| crystal | symmetry | case | experiment | functional | remark | result |
|---|---|---|---|---|---|---|
| C$_{32}$H$_{34}$N$_{2}$O$_{2}$S$_{2}$ | P-1 | at 1.5 GPa | C32H34N2O2S2 (P-1) at ambient pressure: volume 9.44 Å³/atom (173 K, diffraction) | r2SCAN+D3(BJ) | - | cell volume per atom 8.2 Å³ per atom |
| Ag2GeO3 | Imm2 | - | - | DFT-HSE06 | doubtful: it relaxed to a cell whose proportions differ from the given one's by over 8% | cell volume per atom 15.1 Å³ per atom |
| Al1 Ca6 Fe1 O2 | Fm-3m | - | - | LAK | doubtful | net magnetic moment μ 0.37 μB per atom |
| Hf2 Pt2 S3 Se5 | P3m1 | at 8 GPa | - | r2SCAN+D3(BJ) | - | cell volume per atom 19.5 Å³ per atom |
| Cd2 S1 Sn4 Te5 | P3m1 | - | - | DFT-r2SCAN | - | calculated band-gap energy 0.00 eV |
| As1 Ba5 Bi1 O2 | Cm | - | - | DFT-HSE06 | - | m$_{e}$* 0.79 m₀ |
| Ca1 Pb3 | Pm-3m | -3% (001) biaxial strain | - | DFT-r2SCAN | without LO-TO splitting | ω$_{max}$(Γ) 160 cm^-1 |
| O1 Ti6 | P-31m | +2% [0001] uniaxial strain | unstrained O1 Ti6 (P-31m): volume 15.43 Å³/atom (diffraction) | DFT-PBEsol | - | cell volume per atom 15.0 Å³ per atom |
| C1 Ga2 Y4 | I4/mmm | - | - | SevenNet-0 (machine-learned potential) | doubtful: it relaxed to a cell whose proportions differ from the given one's by over 8% | cell volume per atom 25.1 Å³ per atom |
| Ga2 Mg1 | I4/mmm | - | Ga2 Mg1 (P63/mmc): volume 19.01 Å³/atom (diffraction) | OFR2 | - | cell volume per atom 17.8 Å³ per atom |
| ZnCl$_{2}$ (zinc dichloride) | - | nanosheet, +0.75% in-plane biaxial strain | - | HSEsol | - | electron affinity χ 2.66 eV |
| Ag2 O4 Si1 Zn1 | I-4 | - | - | SCAN | doubtful | harmonic mean of the directional hole effective masses 2.382 m₀ |